Simulation summary

MACE-MPA-0 (machine-learned potential) run on Sc2SnO (space group P6_3/mmc, No. 194) finished: G_VRH = 53.33 GPa, VRH Young's modulus = 134.2 GPa, elastic constant C11 = 172.4 GPa, elastic constant C12 = 67.47 GPa, elastic constant C13 = 55.67 GPa, elastic constant C33 = 139.2 GPa
r2SCAN-L run on Nb2BiS6 (space group C2/m, No. 12), under biaxial strain of -0.5% in the (001) plane finished: electronic density of states near the Fermi level (within about 0.2 eV) = 0.152 states/eV per atom
GGA-PBEsol run on ordered In0.2Ga0.4Al0.4P (space group I-4m2, No. 119), under biaxial strain of -1.5% in the (001) plane finished: a-axis lattice constant = 3.855 Å, unit cell dimension c = 28.14 Å, D_calc = 3.678 g/cm^3, average nearest-neighbor distance ⟨dNN⟩ = 2.371 Å, minimum first-shell coordination distance d_min of Al = 2.363 Å, largest Al–ligand distance in the first coordination shell = 2.365 Å
r²SCAN run on purple gold (AuAl2), ε_[110] = +2%, uniaxial finished: electronic density of states near the Fermi level (within about 0.2 eV) = 0.293 states/eV per atom, average vF = 11.09 10⁵ m/s, E_strained − E_unstrained = 2.403 meV per atom, uniaxial stress σ (positive in tension) = 2.380 GPa
GGA-PBEsol run on MgScAg2 (space group P4/mmm), on the lattice of MgYAg2 finished: bulk modulus B0 = 46 GPa
GGA-PBEsol run on Ga5AlN3Sb3 (space group Cm) finished: D_calc = 6.156 g/cm^3, average nearest-neighbor distance ⟨dNN⟩ = 2.208 Å, a-axis lattice constant = 11.07 Å, lattice constant b = 3.164 Å, unit cell dimension c = 12.18 Å, conventional-cell β = 98.25 deg
HSE run on Ba2CoAuN2 (space group Pmmm, No. 47) finished: electronic density of states near the Fermi level (within about 0.4 eV) = 0.118 states/eV per atom, maximum spin magnetic moment on a single atom = 1.790 μ_B
BEEF-vdW run on ZrPtSi (space group Pnma, No. 62) (remark: doubtful: it includes the strain energy of another functional's geometry) finished: E_f = -1.1 eV per atom
DFT-LDA run on Y2Ni2Si (space group Immm, No. 71) finished: electronic density of states near the Fermi level (within about 0.2 eV) = 0.747 states/eV per atom
DFT-LDA run on Cs3AgGe4 (space group Pmmn, No. 59) finished: volume = 33 A^3/atom
SOGGA run on cubic CoO (space group Fm-3m, No. 225), +1.6% (110) biaxial strain, out-of-plane dimension fixed (remark: not the ground state) finished: electronic density of states near the Fermi level (within about 0.2 eV) = 1.945 states/eV per atom, average vF = 1.217 10⁵ m/s, spin polarization near EF = -74.47 %, maximum spin magnetic moment on a single atom = 2.502 μ_B, E_strained − E_unstrained = 3.971 meV per atom, ⟨σ∥⟩ (tension positive) = 4.702 GPa; vs measured: unstrained CoO (Fm-3m): ordered moment = 3.98 μB (for Co)
MACE-MPA-0 (machine-learned potential) run on Sc2CoVO6 (space group R3, No. 146) (remark: without LO-TO splitting) finished: top zone-centre optical mode = 607 1/cm